Computed values

Al2PAs in P-4m2, -1% biaxial strain parallel to (001)
functional: PBEsol
C13: 62.15 GPa
C33: 126.1 GPa
C44: 54.91 GPa
energy relative to the unstrained structure: 1.641 meV/atom
half-trace of the in-plane stress tensor (compression negative): -1.214 GPa
VRH Poisson's ratio: 0.280

TiNbC in P3m1
functional: PET-MAD-S 1.6 (machine-learned potential)
E_form: -0.7 eV atom⁻¹

zircon (ZrSiO4), pressure: 10 GPa
functional: PET-OMAD-S (machine-learned potential)
shear modulus (VRH average): 104.9 GPa
VRH Young's modulus: 276.9 GPa
C11: 470.0 GPa
C12: 91.76 GPa
C13: 175.3 GPa
C33: 501.3 GPa
expt.: ZrSiO4 (zircon, I41/amd) at ambient pressure: shear modulus 109 GPa (single crystal, 298 K, isotropic average, nonmetamict), Young's modulus 206 GPa, C11 424.4 GPa, C12 69.7 GPa (single crystal, 298 K, nonmetamict), C13 154.2 GPa (single crystal, set ii of three), C33 489.6 GPa

rock-salt calcium monoselenide in Fm-3m, (001) plane strained biaxially by +2.4%, remaining dimensions unchanged
functional: LDA
energy relative to the unstrained structure: 12.20 meV/atom
half-trace of the in-plane stress tensor (compression negative): 3.093 GPa

silicon(IV) oxide in I4_1/amd
functional: PBEsol
compression modulus: 237 GPa
expt.: SiO2 (amorphous, fused silica): bulk modulus 38 GPa

GaBAs2 in P-4m2, -1.2% strain applied along the [110] axis
functional: PET-MAD-S 1.6 (machine-learned potential)
energy relative to the unstrained structure: 1.113 meV/atom
uniaxial tensile stress (negative in compression): -1.558 GPa

delafossite silver indium oxide in R-3m, pressure: 10 GPa
functional: PET-OMAD-S (machine-learned potential)
average volume per atom: 14 Å³/atom
expt.: AgInO2 (R-3m) at ambient pressure: volume 14.63 Å³/atom (diffraction)

SrGe2 in P6/mmm
functional: r2SCAN
computed energy gap: 0.0 eV

YPt2Sn in Fm-3m
functional: PBEsol
E_form: -0.9 eV atom⁻¹

antiperovskite Sc3InC in Pm-3m
functional: LDA
VRH Poisson's ratio: 0.180
speed of sound (longitudinal, polycrystalline): 6.927 km/s
transverse sound velocity vt of the polycrystalline aggregate: 4.325 km/s
ΘD (elastic): 545.1 K

Ba in Fm-3m
functional: PBEsol
DOS within ~0.2 eV of EF: 1.665 states/eV per atom
Fermi velocity averaged over the Fermi surface: 2.806 10⁵ m/s
intraband plasma frequency ωp (isotropic average): 2.940 eV
ρ0λ averaged over transport directions: 19.80 10⁻¹⁶ Ω m²

AuGa2 in Fm-3m, +3% biaxial strain in the (001) plane
functional: PBE
DOS within ~0.2 eV of EF: 0.320 states/eV per atom
Fermi velocity averaged over the Fermi surface: 10.95 10⁵ m/s
intraband plasma frequency ωp (isotropic average): 7.701 eV
basal-plane Drude plasma energy ħω_p: 7.968 eV
unscreened plasma frequency along c: 7.138 eV
ρ0λ averaged over transport directions: 10.17 10⁻¹⁶ Ω m²

Cd2STe in P-4m2, -0.75% biaxial strain parallel to (001)
functional: r2SCAN
computed minimum vertical band gap: 0.932 eV

wurtzite zinc monoxide in P6_3mc, +3.6% biaxial strain parallel to (0001)
functional: PBEsol
transverse sound velocity vt of the polycrystalline aggregate: 2.696 km/s
ΘD (elastic): 392.7 K
expt.: unstrained ZnO (P63mc): transverse speed of sound 3 km/s; unstrained ZnO (wurtzite, P63mc): Debye temperature 419.1 K (298 K, from elastic constants, Hill average of single-crystal elastic constants, ultrasonic pulse)

NbSiAs in P4/nmm
functional: PBEsol
cell length a: 3.474 Å
lattice parameter c: 7.878 Å
density ρ: 6.841 g/cc
mean nearest-neighbor separation: 2.594 Å
shortest As–X distance (X in the first shell): 2.673 Å
maximum distance from As to its first-shell neighbors: 3.025 Å
expt.: a = 3.491, c = 7.899 Å

MgZnO2 in P3m1, +1.5% biaxial strain parallel to (0001)
functional: rigid-ion Morse (force field)
average volume per atom: 12 Å³/atom

Hf3WAl2C2 in P3m1
functional: PBEsol
DOS within ~0.2 eV of EF: 0.297 states/eV per atom

AgCuIn in F-43m
functional: PET-OMat-S (machine-learned potential)
shear modulus (VRH average): 12.35 GPa
VRH Young's modulus: 34.94 GPa
C11: 82.76 GPa
C12: 60.82 GPa
C44: 13.37 GPa
VRH Poisson's ratio: 0.414

Ni2Ga3 in P-3m1
functional: AM05
average volume per atom: 13 Å³/atom
expt.: volume 13.89 Å³/atom (diffraction)

BaAgSF in P4/nmm
functional: LAK
effective mass of electrons: 0.43 mₑ

rutile-type ruthenium oxide, +1.5% strain applied along the [110] axis
functional: LDA
DOS within ~0.2 eV of EF: 0.599 states/eV per atom
energy relative to the unstrained structure: 2.977 meV/atom
uniaxial tensile stress (negative in compression): 6.810 GPa

NiPtCu2 in I4/mmm
functional: EAM (force field)
average volume per atom: 12 Å³/atom

ScAlN2 in P3m1, on the lattice of ScGaN2
functional: r2SCAN
orientationally averaged effective hole mass (harmonic average): 3.364 mₑ

hexagonal lanthanum(III) oxide, -2.4% strain applied along the [0001] axis
functional: PBEsol
softest optical mode frequency at q = 0 (negative if unstable): 107.0 cm-1
κl,avg (300 K): 4.719 W/mK
κ_lat ⊥ c at room temperature: 4.512 W/mK
c-axis lattice thermal conductivity at room temperature: 5.133 W/mK
Tr(κL)/3 at room temperature with zero isotopic mass variance: 4.721 W/mK